First-principles data

Task: estimate the r2SCAN-L result for tetragonal Ti₃TaIn₂ intermetallic (P4/mmm).
Answer: V/N 18.6 Å3/atom

Task: estimate the r2SCAN result for SrZnOTe (P63mc).
Answer: V/N 23.6 Å3/atom

Task: estimate the HSE06 result for cubic NbCuCo₄ intermetallic (F4̄3m).
Answer: V/N 12.7 Å3/atom

Q: What does PET-MAD-S 1.6 (machine-learned potential) give for tetragonal SrMgLaIn intermetallic (P4mm)?
A: The V/N is 33.1 Å3/atom.

Q: What does MACE-MPA-0 (machine-learned potential) give for tetragonal BaZnIn₃ intermetallic (I4mm)?
A: The V/N is 28.3 Å3/atom.

Q: What does PET-OMat-S (machine-learned potential) give for orthorhombic HfCoNiGa intermetallic (Imm2)?
A: The V/N is 13.9 Å3/atom.

Task: estimate the PBEsol result for tetragonal Cd1 Fe2 P1 Si1 (I4mm).
Answer: V/N 13.3 Å3/atom

Q: What does HISS give for hexagonal Ni₃In intermetallic (P6₃/mmc) (-0.8% uniaxial strain along [1-100]) (remark: doubtful: the cell isn't fully relaxed)?
A: The V/N is 14.5 Å3/atom.

Q: What does PET-OMAD-S (machine-learned potential) give for Cu2InAlS4 (I-42m) (-4.5% uniaxial strain along [001])?
A: The V/N is 19.1 Å3/atom.

Q: What does PBEsol give for rhombohedral gold tin antimonide Au₂SnSb (R3̄m)?
A: The V/N is 22.5 Å3/atom.

Q: What does r2SCAN+D4+SOC give for tetragonal cesium rubidium cadmium phosphide CsRbCd₂P₂ (P4mm)?
A: The V/N is 28.5 Å3/atom.

Q: What does OFR2 give for fluorite-type NiSi₂?
A: The V/N is 13.0 Å3/atom.
When it is measured, the volume is 13.17 Å³/atom (diffraction).

Task: estimate the PBEsol result for tetragonal ZnYSn₂ intermetallic (I4/mmm).
Answer: V/N 22.5 Å3/atom

Q: What does PBEsol give for trigonal As2 Ga4 N1 P1 (P3m1)?
A: The V/N is 19.1 Å3/atom.

Task: estimate the PET-OMat-S+D3(BJ) (machine-learned potential) result for chalcopyrite ZnGeP₂ (I4̄2d).
Answer: V/N 19.7 Å3/atom
Experimentally, ZnGeP2 (I-42d) has a volume of 20.05 Å³/atom (diffraction).

Q: What does optB88-vdW give for hexagonal titanium iridium silicide TiIrSi (P6̄2m)?
A: The V/N is 14.8 Å3/atom.

Q: What does vdW-DF-cx give for tetragonal Cu₃Sn intermetallic (I4/mmm)?
A: The V/N is 14.0 Å3/atom.
Experiment gives Cu3Sn (Cmcm) a volume of 14.29 Å³/atom (293 K, diffraction).

Q: What does r2SCAN give for cubic Hf₂MnPd intermetallic (Fm3̄m)?
A: The V/N is 16.8 Å3/atom.

Q: What does PBEsol give for tetragonal Br1 Cd1 F2 Rb1 (P4mm)?
A: The V/N is 24.0 Å3/atom.

Q: What does LDA give for cubic lithium zirconium ruthenium phosphide LiZrRuP (F4̄3m)?
A: The V/N is 13.5 Å3/atom.

Q: What does LDA give for orthorhombic Br3 Cl1 I2 Rb2 Zr1 (Fmm2)?
A: The V/N is 32.9 Å3/atom.

Q: What does r2SCAN give for trigonal silver lithium zinc telluride AgLiZnTe₂ (P3m1)?
A: The V/N is 24.9 Å3/atom.

Q: What does PBEsol give for tetragonal ScAu₄ intermetallic (I4/m)?
A: The V/N is 17.2 Å3/atom.

Q: What does HSE12 give for NiAs-type MgSe?
A: The V/N is 20.2 Å3/atom.